crystal, symmetry, case, functional, remark, result, experiment
WC-type VN, P-6m2, -, PBEsol, doubtful, mean density of states in a window of roughly ±0.2 eV centred on E_F 0.150 states/eV per atom, -
delta′-NbN, P6_3/mmc, -, PBEsol, -, mean density of states in a window of roughly ±0.2 eV centred on E_F 0.200 states/eV per atom; average Fermi velocity 4.770 10⁵ m/s; direction-averaged Drude plasma frequency 3.476 eV; Drude plasma frequency for light polarized in the basal plane 3.245 eV; unscreened plasma frequency along c 3.898 eV; direction-averaged resistivity scaling figure of merit (ρ_0λ) 20.73 10⁻¹⁶ Ω m², "NbN (Fm-3m): plasma energy 7.17 eV (film, 295 K, Drude-Lorentz fit to published optical spectra), plasma energy 10.6 eV (film, ellipsometry)"
AlB2-type ScB2, -, at 1.5 GPa, RPBE, -, mean density of states in a window of roughly ±0.2 eV centred on E_F 0.300 states/eV per atom; average Fermi velocity 6.068 10⁵ m/s, -
TaMo3, P4/mmm, -, PBEsol, doubtful, mean density of states in a window of roughly ±0.2 eV centred on E_F 0.513 states/eV per atom, -
gamma-TiCu, P4/nmm, -2.4% biaxial strain in the (110) plane, PBE, -, mean density of states in a window of roughly ±0.2 eV centred on E_F 0.592 states/eV per atom; average Fermi velocity 3.859 10⁵ m/s; E(ε) − E(0) 15.78 meV atom⁻¹; avg. in-plane stress (+ = tension) -7.156 GPa, -
B2 ScPt, Pm-3m, -, revPBE, -, mean density of states in a window of roughly ±0.2 eV centred on E_F 0.595 states/eV per atom; average Fermi velocity 7.509 10⁵ m/s, -
Ti, P6/mmm, +0.5% uniaxial strain along [1-100], PBEsol, -, mean density of states in a window of roughly ±0.2 eV centred on E_F 0.949 states/eV per atom; average Fermi velocity 2.285 10⁵ m/s; direction-averaged Drude plasma frequency 3.201 eV; direction-averaged resistivity scaling figure of merit (ρ_0λ) 14.48 10⁻¹⁶ Ω m²; E(ε) − E(0) 0.205 meV atom⁻¹; uniaxial stress σ (positive in tension) 0.822 GPa, unstrained Ti (P63/mmc): plasma energy 2.52 eV (Drude fit by eye to infrared optical constants)
NaCl-type YSe, -, -, AM05, -, mean density of states in a window of roughly ±0.2 eV centred on E_F 0.488 states/eV per atom; average Fermi velocity 8.628 10⁵ m/s, -
PdTe2, P-3m1, -, PBE, -, mean density of states in a window of roughly ±0.2 eV centred on E_F 0.478 states/eV per atom; average Fermi velocity 6.663 10⁵ m/s; direction-averaged Drude plasma frequency 5.409 eV; Drude plasma frequency for light polarized in the basal plane 5.568 eV; unscreened plasma frequency along c 5.074 eV; direction-averaged resistivity scaling figure of merit (ρ_0λ) 13.67 10⁻¹⁶ Ω m², "plasma energy 4.5 eV (roughly, in the basal plane, at a low temperature, from the optical conductivity's spectral weight, on a single crystal), plasma energy 4.5 eV (in the basal plane, 10 K, infrared reflectivity)"
D022 TiAl3, I4/mmm, -, PBEsol, -, mean density of states in a window of roughly ±0.2 eV centred on E_F 0.431 states/eV per atom; average Fermi velocity 4.635 10⁵ m/s; G_Hill 92.11 GPa; isotropic Young's modulus in the Voigt–Reuss–Hill (VRH) scheme 216.7 GPa; elastic stiffness coefficient c11 201.8 GPa; elastic stiffness coefficient c12 90.01 GPa, "shear modulus 93 GPa (tI8, polycrystal, average of single-crystal constants), Young's modulus 220 GPa (nanoindentation), C11 217.7 GPa (tetragonal, single crystal), C12 57.7 GPa (tetragonal, single crystal)"
body-centered cubic Nb, -, -, PBE, -, mean density of states in a window of roughly ±0.2 eV centred on E_F 1.536 states/eV per atom; average Fermi velocity 5.534 10⁵ m/s, -
LaCu2, P6/mmm, -, PBEsol, -, mean density of states in a window of roughly ±0.2 eV centred on E_F 0.606 states/eV per atom; average Fermi velocity 5.452 10⁵ m/s; direction-averaged Drude plasma frequency 5.243 eV; Drude plasma frequency for light polarized in the basal plane 5.658 eV; unscreened plasma frequency along c 4.295 eV; direction-averaged resistivity scaling figure of merit (ρ_0λ) 10.98 10⁻¹⁶ Ω m², -
SbBN2, P-4m2, -, PBEsol, -, mean density of states in a window of roughly ±0.2 eV centred on E_F 0.556 states/eV per atom; average Fermi velocity 4.091 10⁵ m/s, -
V2WCN2, P3m1, -, r2SCAN, -, mean density of states in a window of roughly ±0.2 eV centred on E_F 0.206 states/eV per atom; G_Hill 266.2 GPa; isotropic Young's modulus in the Voigt–Reuss–Hill (VRH) scheme 639.9 GPa; elastic stiffness coefficient c11 677.7 GPa; elastic stiffness coefficient c12 207.4 GPa; elastic stiffness coefficient c13 137.7 GPa, -
hcp Sr, P63/mmc, -, PBE, -, mean density of states in a window of roughly ±0.2 eV centred on E_F 1.380 states/eV per atom; average Fermi velocity 2.695 10⁵ m/s, -
TiPd2Sn, Fm-3m, in the TiNi2Sn lattice, PBEsol, -, mean density of states in a window of roughly ±0.2 eV centred on E_F 0.581 states/eV per atom; average Fermi velocity 3.538 10⁵ m/s, -